Calculated properties

- ZrAsS [Immm, no. 71]: HSE06+D3 average volume per atom 18 A^3/atom
- KBBr3 [P21/c, no. 14]: r²SCAN average volume per atom 29 A^3/atom
- AlZr4N3 [Pm-3m]: r²SCAN average volume per atom 14 A^3/atom
- ErAsTe [Pnma, no. 62]: vdW-DF-cx average volume per atom 24 A^3/atom [experiment: volume = 24.27 Å³/atom (153 K, diffraction)]